[DFT (r2SCAN)] C3Hf2N11Si8YYb in P1, no. 1: enthalpy of formation = -1.26 eV atom⁻¹
[isotropic Eliashberg theory in r²SCAN] PaRu2Y2 in Immm, no. 71: superconducting critical temperature Tc from the isotropic Eliashberg equations = 6.0 K
[Meep, on r²SCAN with the gap of HSE06] Bi3La19S29Sr5 in P1, no. 1: wire grid polarizer contrast ratio at 248 nm = 50.4 dB, 248 nm transmittance as a wire-grid polarizer = 41 %
[r²SCAN+rVV10] O6Sc10Se9 in C2/m, no. 12, (11-1) surface: ionization potential (IP) = 5.43 eV
[r²SCAN+rVV10] wurtzite BP in P63mc, no. 186: volume = 11.6 Å³/atom; vs experiment: BP (F-43m): volume = 11.68 Å³/atom (diffraction)
[DFT (r2SCAN)] cubic Dy2O3 (remark: 4f moments left out): magnetic moment = 0.00 μB per atom
[DFT (r2SCAN)] BiLuS3 in Pnma, no. 62, (100) surface: specific surface energy = 0.58 J m⁻²
[hybrid DFT (HSE06)] Al8MgN2O18 in P-3, no. 147: calculated bandgap energy = 3.16 eV
[DFT (r2SCAN)] Sc3Ni2AuSiSb2 in P3m1: magnetic moment = 0.00 μB per atom
[DFT (r2SCAN)] BaSi2 in P6/mmm, no. 191: net transport spin polarization along the majority-spin direction = 0.00 %, lowest Drude plasma frequency in any crystal direction = 2.96 eV, intraband plasma frequency maximised over crystal directions = 6.17 eV, ρ0λ = 12.3 10⁻¹⁶ Ω m², (ρλ)_min (best transport axis) = 9.3 10⁻¹⁶ Ω m², resistivity–mean free path product along the least favorable axis = 34.6 10⁻¹⁶ Ω m²
[PBEsol, with the gap widened to HSE06's] 2H-MoS2, carriers: electrons: electronic dielectric constant with a scissor shift to the HSE06 band gap = 10.9, static dielectric constant with the band gap corrected to the HSE06 value = 11.0
[r²SCAN+rVV10] LaSi5Sr2 in Cmcm, no. 63: magnetic moment = 0.00 μB per atom
[DFT (r2SCAN)] In3MgN6SnY in P3, no. 143: mass density = 5.93 g/cm³, atomisation energy per atom = 4.25 eV atom⁻¹
[DFT (r2SCAN)] BO3Sc in C2/c, no. 15: mass density = 3.64 g/cm³, energy above the lowest-energy combination of other phases = 24 meV/atom, atomisation energy per atom = 7.00 eV atom⁻¹; vs experiment: BO3Sc (calcite type, R-3c): density = 3.45 g/cm³
[r²SCANh] CaMgTaN3 in Cc: calculated smallest direct band-gap energy Eg,dir = 4.26 eV, mass density = 5.42 g/cm³, energy above the lowest-energy combination of other phases = 37 meV/atom
[DFT (r2SCAN)] Ge2Ti in P6222, no. 180: volume = 15.8 Å³/atom; vs experiment: Ge2Ti (Fddd): volume = 15.97 Å³/atom (diffraction)